Computed values

AgScS₂ (space group Fd3̄m); HSE (remark: without LO-TO splitting); ω_max(Γ) 309 cm^-1
KNi₂S₃ (space group R3̄m); r²SCAN (remark: without LO-TO splitting); ω_max(Γ) 382 cm^-1
NaBeF3 (space group R3); r²SCAN+rVV10 (remark: without LO-TO splitting); ω_max(Γ) 998 cm^-1
PbS3 (space group P-421m); r²SCAN+rVV10 (remark: without LO-TO splitting); ω_max(Γ) 450 cm^-1
Rb2Mg2W3O12 (space group P213); r²SCAN (remark: without LO-TO splitting); ω_max(Γ) 998 cm^-1
CsZnSb(SO₄)₃ (space group P6₃); r²SCAN (remark: without LO-TO splitting); ω_max(Γ) 1266 cm^-1
NaNbS2 (space group P63/mmc); r²SCAN (remark: without LO-TO splitting); ω_max(Γ) 414 cm^-1
K₃SbS₄ (space group I4̄3m); r²SCAN+rVV10 (remark: without LO-TO splitting); ω_max(Γ) 357 cm^-1; vs experimental value: K3SbS4 (Cmc21): highest zone-centre phonon = 390 cm⁻¹ (powder, Raman)
Ti₃O₃N₂ (space group Cmcm); GGA-PBEsol (remark: without LO-TO splitting); ω_max(Γ) 727 cm^-1
Pb(HCO₂)(OH) (space group P1̄); r²SCAN (remark: without LO-TO splitting); ω_max(Γ) 3732 cm^-1
KNO (space group P21/c); r²SCAN (remark: without LO-TO splitting); ω_max(Γ) 1360 cm^-1
GaTeI (space group Pnnm); r²SCAN+rVV10 (remark: without LO-TO splitting); ω_max(Γ) 236 cm^-1
NaBiTi2O6 (space group R-3); r²SCAN (remark: without LO-TO splitting); ω_max(Γ) 839 cm^-1
brannerite-type ZnV₂O₆; GGA-PBEsol (remark: without LO-TO splitting); ω_max(Γ) 920 cm^-1; vs experimental value: highest zone-centre phonon = 914 cm⁻¹ (powder, Raman)
Na₄CdAs₂ (space group R3̄m); r²SCAN+rVV10 (remark: without LO-TO splitting); ω_max(Γ) 263 cm^-1
PdNb2O6 (space group Immm); r²SCAN (remark: without LO-TO splitting); ω_max(Γ) 858 cm^-1